{"formula": "RbYbO2", "sg": "No. 166", "xc": "SCAN+rVV10", "CBM effective mass [m₀]": 0.56}
{"formula": "C6Cl2N2S4", "sg": "No. 14", "xc": "LDA", "CBM effective mass [m₀]": 1.62}
{"formula": "NaLiGeTeO6", "sg": "No. 146", "case": "-2% biaxial strain in the (0001) plane", "xc": "r2SCAN", "CBM effective mass [m₀]": 0.52}
{"formula": "GaO", "sg": "Imm2", "xc": "PBEsol", "CBM effective mass [m₀]": 0.23}
{"formula": "SrAuO2", "sg": "No. 12", "case": "-1.5% uniaxial strain along [010], other dimensions held", "xc": "mBJ", "remark": "doubtful", "CBM effective mass [m₀]": 0.68}
{"formula": "Zn3STe2", "sg": "No. 156", "case": "+1% uniaxial strain along [1-100], other dimensions held", "xc": "HSE06", "CBM effective mass [m₀]": 0.18}
{"formula": "magnesium titanate", "sg": "No. 99", "xc": "vdW-DF2", "remark": "doubtful", "CBM effective mass [m₀]": 1.18}
{"formula": "Cd2Al2O5", "sg": "No. 160", "xc": "r2SCAN", "CBM effective mass [m₀]": 0.26}
{"formula": "carbon disulfide", "sg": "No. 136", "xc": "LDA", "CBM effective mass [m₀]": 0.80}
{"formula": "LaBi2O4Cl", "sg": "No. 123", "case": "-0.5% biaxial strain in the (001) plane", "xc": "PBEsol", "CBM effective mass [m₀]": 0.26}
{"formula": "Cd4Mg3S6Se", "sg": "R3m", "xc": "PBEsol", "CBM effective mass [m₀]": 0.17}
{"formula": "Ta2Te8ICl", "sg": "C2", "xc": "rev-vdW-DF2", "CBM effective mass [m₀]": 0.51}
{"formula": "NaClF", "sg": "I4/mmm", "xc": "r2SCAN", "CBM effective mass [m₀]": 1.10}
{"formula": "C2N2S2Se", "sg": "No. 62", "case": "at 0.5 GPa", "xc": "N12", "CBM effective mass [m₀]": 0.79}
{"formula": "wurtzite ZnS", "sg": "P63mc", "case": "+3.6% shear strain between [1-100] and [11-20]", "xc": "r2SCAN", "CBM effective mass [m₀]": 0.20, "lab value": "unstrained ZnS (P63mc): electron mass 0.28 m_e (experimental value quoted from Madelung's 1992 compilation)"}
{"formula": "strontium hexafluorosilicate", "sg": "No. 148", "xc": "HSE06", "remark": "doubtful: it relaxed to a cell whose proportions differ from the given one's by over 8%", "CBM effective mass [m₀]": 0.59}
{"formula": "ilmenite-type lithium niobate", "case": "+0.75% uniaxial strain along [1-100]", "xc": "vdW-DF-cx", "remark": "doubtful", "CBM effective mass [m₀]": 2.16}
{"formula": "ZnSnSSe", "sg": "P63mc", "case": "-0.5% biaxial strain in the (0001) plane", "xc": "GLLB-SC", "CBM effective mass [m₀]": 0.47}
{"formula": "Mg2SnSiN4", "sg": "No. 121", "case": "at 3 GPa", "xc": "PBEsol+D3", "CBM effective mass [m₀]": 0.25}
{"formula": "C20H13Br2Sb", "sg": "No. 2", "xc": "r2SCAN+D4", "remark": "doubtful", "CBM effective mass [m₀]": 4.39}
{"formula": "ordered Cs0.2Na0.8Cl", "sg": "No. 71", "xc": "r2SCAN", "CBM effective mass [m₀]": 0.43}
{"formula": "PbAu2SiSe4", "sg": "No. 23", "case": "on the lattice of BaAu2SiSe4", "xc": "optB88-vdW", "CBM effective mass [m₀]": 0.44}
{"formula": "Rb2TeCl4Br2", "sg": "No. 139", "case": "+0.8% uniaxial strain along [110]", "xc": "r2SCAN", "CBM effective mass [m₀]": 0.53}
{"formula": "PbCdF4", "sg": "No. 123", "xc": "optPBE-vdW", "CBM effective mass [m₀]": 0.51}
{"formula": "Ca3CdO4", "sg": "No. 166", "xc": "r2SCAN", "CBM effective mass [m₀]": 0.57}
{"formula": "tungsten diselenide", "sg": "No. 187", "case": "+1.5% biaxial strain in the (0001) plane", "xc": "TM", "CBM effective mass [m₀]": 0.54}
{"formula": "CdPbHg4Se2Te4", "sg": "No. 5", "xc": "PBEsol", "CBM effective mass [m₀]": 0.42}
{"formula": "SrMgLa2O5", "sg": "No. 71", "xc": "r2SCAN", "remark": "doubtful", "CBM effective mass [m₀]": 1.06}
{"formula": "CuInSnTe4", "sg": "No. 82", "xc": "PBEsol", "remark": "doubtful: the gap is so narrow that the bands may be inverted", "CBM effective mass [m₀]": 0.50}
{"formula": "CaTiPb2O6", "sg": "No. 99", "case": "+1.5% biaxial strain in the (001) plane, other dimensions held", "xc": "GLLB-SC", "CBM effective mass [m₀]": 0.40}
{"formula": "NaPb2F5", "sg": "No. 139", "xc": "r2SCAN+rVV10", "CBM effective mass [m₀]": 0.64}
{"formula": "SiO2", "sg": "Ama2", "case": "at 12 GPa", "xc": "mBJ", "CBM effective mass [m₀]": 0.58, "lab value": "SiO2 (amorphous): electron mass 0.5 m_e (film, tunnelling effective mass, thermally grown thin oxide, Fowler-Nordheim tunnelling)"}